Crystal, Symmetry, Case, Theory, Remark, Result, experiment
chalcopyrite lithium gallium telluride, -, -, optB88-vdW, -, harmonic mean of the directional hole effective masses 0.316 m0, -
cubic BAs, F-43m, +0.8% biaxial strain in the (111) plane, DFT (PBEsol), -, harmonic mean of the directional hole effective masses 0.231 m0; G_VRH 126.4 GPa; E_Hill 287.7 GPa; strain-induced change in total energy 1.936 meV/atom; direction-averaged in-plane stress σip (positive for tension) 2.867 GPa, "unstrained BAs (cubic, F-43m): Young's modulus = 388 GPa (single crystal); unstrained BAs (zincblende, F-43m): shear modulus = 128 GPa (single crystal, averaged)"
cubic CaPb3Se4, "Pm-3m, cubic", -, DFT (r2SCAN), -, harmonic mean of the directional hole effective masses 0.118 m0, -
cubic cesium cadmium chloride, "Pm-3m, cubic", -, PBEsol+D3, doubtful, harmonic mean of the directional hole effective masses 0.549 m0, -
zinc-blende ZnS, -, -, r²SCAN+D3(BJ), -, harmonic mean of the directional hole effective masses 0.399 m0, "hole mass = 0.59 m_e (zincblende, 300 K)"
antifluorite rubidium sulfide, "Fm-3m, cubic", under an applied pressure of 2 GPa, DFT-LDA, -, harmonic mean of the directional hole effective masses 2.005 m0, -
cubic KTaO3 (potassium tantalate), "Pm-3m, cubic", under an applied pressure of 5 GPa, DFT (PBEsol), doubtful, harmonic mean of the directional hole effective masses 1.423 m0, -
InAlO3, R3m, -1.2% biaxial strain in the (0001) plane, DFT (r2SCAN), doubtful, harmonic mean of the directional hole effective masses 1.471 m0, -
rhombohedral KYSe2, "R-3m, rhombohedral", -, DFT (r2SCAN), -, harmonic mean of the directional hole effective masses 0.481 m0, -
B1 cesium fluoride, -, under an applied pressure of 3 GPa, DFT (PBEsol), -, harmonic mean of the directional hole effective masses 1.540 m0; G_VRH 12.35 GPa; E_Hill 33.65 GPa; elastic modulus C11 82.72 GPa; elastic modulus C12 19.97 GPa, "CsF (NaCl structure, Fm-3m) at ambient pressure: shear modulus = 9.61 GPa (polycrystal, 298 K, Voigt-Reuss-Hill average of single-crystal constants, from single-crystal elastic constants), Young's modulus = 25.41 GPa (polycrystal, 298 K, Voigt-Reuss-Hill average of single-crystal constants, from single-crystal elastic constants), C11 = 44.06 GPa, C12 = 13.8 GPa"
rutile tin dioxide, -, -, DFT (PBEsol), -, harmonic mean of the directional hole effective masses 1.415 m0; G_VRH 86.83 GPa; E_Hill 226.1 GPa; elastic modulus C11 226.8 GPa; elastic modulus C12 162.2 GPa, "shear modulus = 98 GPa (polycrystal, 293 K), Young's modulus = 262 GPa (single crystal, Voigt-Reuss-Hill average of ultrasonic elastic constants), C11 = 261.7 GPa (single crystal), C12 = 177.2 GPa (single crystal)"
Pb2SSe, P3m1, -, DFT (r2SCAN), doubtful, harmonic mean of the directional hole effective masses 0.341 m0, -
trigonal CaMg2Sb2, "P-3m1, trigonal", "biaxial ε∥ = -1%, (0001) plane", DFT (PBEsol), -, harmonic mean of the directional hole effective masses 0.217 m0; strain-induced change in total energy 1.765 meV/atom; direction-averaged in-plane stress σip (positive for tension) -1.009 GPa, -
tetragonal CdZnS2, "P-4m2, tetragonal", -, DFT (PBEsol), -, harmonic mean of the directional hole effective masses 0.310 m0; G_VRH 24.08 GPa; E_Hill 64.82 GPa; elastic modulus C11 108.6 GPa; elastic modulus C12 38.55 GPa, -
wurtzite cadmium sulfide, "P6_3mc, hexagonal", under an applied pressure of 4 GPa, DFT (PBE), -, harmonic mean of the directional hole effective masses 0.351 m0, CdS (P63mc) at ambient pressure: hole mass = 0.8 m_e (300 K)
rhombohedral CsBiSe2, "R-3m, rhombohedral", fixed TlBiSe2 cell, vdW-DF-C09, -, harmonic mean of the directional hole effective masses 0.591 m0, -
cubic Mg3HgSe4, "P-43m, cubic", -, mBJ, -, harmonic mean of the directional hole effective masses 0.572 m0, -
rhombohedral HfSiC2, "R3m, rhombohedral", "biaxial ε∥ = +2.4%, (0001) plane", SCAN, doubtful, harmonic mean of the directional hole effective masses 1.042 m0, -
rock-salt strontium selenide, "Fm-3m, cubic", -, DFT-LDA, -, harmonic mean of the directional hole effective masses 0.383 m0, -
antifluorite lithium telluride, "Fm-3m, cubic", uniaxial strain ε = +2.4% along [111], vdW-DF, -, harmonic mean of the directional hole effective masses 0.541 m0; strain-induced change in total energy 2.240 meV/atom; uniaxial stress (tension positive) 1.013 GPa, -
tetragonal Zn2SeTe, "P-4m2, tetragonal", uniaxial strain ε = +3% along [001], DFT (PBEsol), -, harmonic mean of the directional hole effective masses 0.177 m0; strain-induced change in total energy 3.102 meV/atom; uniaxial stress (tension positive) 1.452 GPa, -
tetragonal ScGaAlN3, "I4mm, tetragonal", -, DFT (PBEsol), -, harmonic mean of the directional hole effective masses 0.311 m0; G_VRH 155.7 GPa; E_Hill 378.9 GPa; elastic modulus C11 446.4 GPa; elastic modulus C12 51.36 GPa, -
KO3Br, R3m, -, PBEsol+D3(BJ), -, harmonic mean of the directional hole effective masses 1.057 m0, -
antiperovskite Ca3NSb, -, "biaxial ε∥ = -2%, (111) plane", DFT (PBE), doubtful: the gap is so narrow that the bands may be inverted, harmonic mean of the directional hole effective masses 0.136 m0, -